Experimentally, CuKSe (P63/mmc) has a volume of 24.06 Å³/atom (diffraction).
Task: estimate the r2SCAN+D4 result for CuKSe in P6_3/mmc.
Answer: volume 24 Å³ per atom